Computed values

alpha-lanthanum sulfide | DFT (r2SCAN) | volume: 25.3 Å³ per atom; vs observed: volume = 25.78 Å³/atom (diffraction)
rhombohedral arsenic triiodide (AsI$_{3}$) in R-3, geometry from r2SCAN plus rVV10 nonlocal correlation | DD-r²SCANH with spin-orbit coupling | theoretical band gap: 2.69 eV; vs observed: band gap = 2.31 eV (90 K, indirect, optical absorption)
B2 ruthenium aluminide in Pm-3m | vdW-DF2 | lattice constant a: 3.057 Å; vs observed: a = 2.992 Å (quoted from Fleischer et al.)
siderite (FeCO3) in R-3c | r²SCANh, Reuss's bound, as under hydrostatic pressure | bulk modulus: 123 GPa; vs observed: bulk modulus = 117 GPa (calcite structure, powder, 300 K, high-pressure XRD)
spinel Sn3N4 in Fd-3m, on the r2SCAN structure | CAM-B3LYP | theoretical least direct gap: 4.47 eV; vs observed: band gap = 1.55 eV (γ, spinel)
trigonal Mn$_{4}$Nb$_{2}$O$_{9}$ in P-3c1 | DFT (PBE) | static dielectric constant: 25.8; vs observed: static permittivity = 16 (at microwave frequency)
A15 V$_{3}$Ge in Pm-3n | optB88-vdW | magnetic moment: 0.00 μB per atom
cubic yttrium dialuminide (YAl$_{2}$) in Fd-3m | PBE+D3 | lattice constant a: 7.781 Å; vs observed: a = 7.861 Å (Cu2Mg type)
1T-zirconium disulfide in P-3m1 | r²SCAN+D3 | highest phonon at Γ with LO-TO splitting: 351 cm⁻¹
cubic yttrium hexaboride (YB$_{6}$) in Pm-3m | HSE06+D3 | Debye temperature: 744 K; vs observed: Debye temperature = 706 K (CaB6-type cubic, single crystal, calorimetric, low-temperature specific heat)
rock-salt potassium iodide | HSE06+D3 | lattice constant a: 6.908 Å; vs observed: a = 7.066 Å
Ce3Ga3Ge2O10S3 in P-62c | rev-vdW-DF2 | magnetic moment: 0.14 μB per atom